Simulation summary

| Formula | Symmetry | Case | Method | Remark | Result | expt. |
|---|---|---|---|---|---|---|
| RbIF6 | R-3 | - | PBEsol+D3(BJ) | - | me* 2.58 mₑ | - |
| RbPtO6Cl | P312 | +1% uniaxial strain along [0001], other dimensions held | r2SCAN | without LO-TO splitting | highest-frequency Γ mode without LO–TO splitting 748 1/cm | - |
| CaTiF6 | Fm-3m | - | PBEsol | without LO-TO splitting | highest-frequency Γ mode without LO–TO splitting 645 1/cm | - |
| In2GaAs2Sb | Cm | - | AK13 | doubtful: the gap is so narrow that the bands may be inverted | me* 0.03 mₑ | - |
| MgLa3O | Pm-3m | - | PBEsol | - | formation energy from the elements -1.26 eV atom⁻¹ | - |
| ScIn3 | I4/mmm | - | PBEsol | - | atomic volume 22.3 A^3/atom | ScIn3 (Pm-3m): volume = 22.18 Å³/atom (diffraction) |
| Ti2IrSi5 | C222 | constrained to the Ti2IrAl5 lattice | TM | - | DOS near EF (about ±0.2 eV) 0.540 states/eV per atom | - |
| SrCdSbH | P3m1 | - | PBEsol | - | Debye temperature (elastic) 240.4 K | - |